[HSE06] MnP₂SnS₆, free-standing 2D crystal: ionization potential = 5.91 eV
[GGA-PBE] L12 CuNi₃ (remark: doubtful): net magnetic moment = 0.37 μB per atom
[GGA-PBEsol] KInGa₂ [Fm3̄m, no. 225] (remark: doubtful: the cell and its end members may not have kept one structure): energy of mixing from KIn3 and KGa3 in the Fm-3m structure = -23.32 meV/atom
[LDA] vacancy-ordered double perovskite Cs₂PtI₆, Te replacing I (Te_I), dopant: Te, 16.7%: computed gap between filled and empty levels = 0.000 eV
[GGA-PBE] ordered Sc₀.₅Ga₀.₅N [C2/m, no. 12]: formation energy = -0.91 eV per atom
[WC] GaAl₂, (001)-oriented slab, ~9 Å slab cut parallel to the {111} planes of the cubic parent structure: work function = 4.03 eV
[r2SCAN+SOC] ThCu₂, (101̄1)-oriented slab, thickness ≈ 10 Å: work function = 3.20 eV
[HSE06@PBE] LaAlO3 [Imma]: computed band gap = 5.60 eV [observed: LaAlO3 (perovskite): band gap 5.6 eV (d-state bandgap)]
[MACE-MPA-0 (machine-learned potential)] LaRu₃GeSi [P6̄c2, no. 188] (remark: doubtful): shear modulus (Hill average) = 53.40 GPa, Young's modulus (Hill average) = 142.9 GPa, elastic constant C11 = 211.4 GPa, elastic constant C12 = 92.42 GPa, elastic constant C13 = 127.6 GPa, elastic constant C33 = 217.2 GPa
[GGA-PBEsol] natisite-type Li₂TiSiO₅: density = 3.105 g/cm³, mean distance to the nearest neighbour = 1.745 Å, lattice constant a = 6.433 Å, lattice constant c = 4.389 Å, mean distance from Si to its 4 nearest neighbours = 1.638 Å [observed: a = 6.438, c = 4.4 Å (X-ray powder diffraction)]
[GGA-PBE] ScTaO4 [C2/c], (010) surface, 10.8 Å film: electron affinity = 2.88 eV
[vdW-DF] Li₄MgZnSiGeO₈ [Pm, no. 6]: volume = 11.3 Å³ per atom
[GGA-PBE] TiAl₄ [C2/m, no. 12], (100)-oriented surface, film 10.9 angstroms in thickness: work function = 4.43 eV
[r²SCAN] NiAs-type PtBi, Sn replacing Bi (Sn_Bi), dopant: Sn, 25%: density of states within about 0.4 eV of the Fermi level = 0.420 states/eV per atom
[r²SCAN] hexagonal ReB₂, S replacing B (S_B), substituted fraction x = 1/16: substitution energy = 3.20 eV
[GGA-PBE] In2AsSb [R-3m], (11-20) surface, 8.3 Å film: work function = 4.56 eV
[LDA] PbSiGe₂ [P3m1, no. 156], (112̄0)-oriented surface, film 10.4 angstroms in thickness: computed band gap = 0.21 eV
[GGA-PBEsol] MgTa₂O₆ [P4₂/mnm, no. 136], (001)-oriented surface, film 4.6 angstroms in thickness: electron affinity = 5.82 eV
[HSE06@PBE] CdZnSe2 [P3m1], (11-20) surface, 6.2 Å film: computed band gap = 2.83 eV [observed: bulk CdZnSe2 (alloy, F-43m): band gap 2.1 eV (experimental value quoted from Adachi's 2009 compilation)]
[MACE-MPA-0 (machine-learned potential)] BPS4 [I-4]: volume = 19.5 Å³ per atom [observed: BPS4 (I222): volume 22.15 Å³/atom (diffraction)]
[vdW-DF] Ti₄Ta₂HfVSi₈ [Cmmm, no. 65]: formation energy = -0.27 eV per atom
[PBE0@PBE] InGaAlP3 [Imm2], neutral In-on-Ga antisite, 30-atom cell: computed widest gap near the Fermi level = 2.849 eV, computed gap between filled and empty levels = 2.849 eV
[PBE+D3] In2AlAs2Sb [Imm2] (remark: doubtful: it includes the strain energy of another functional's geometry): formation energy = -0.22 eV per atom
[PBE+D3(BJ)] CaAgAs [P6₃/mmc, no. 194], (112̄0)-oriented surface, film 11.1 angstroms in thickness: ionization potential = 3.86 eV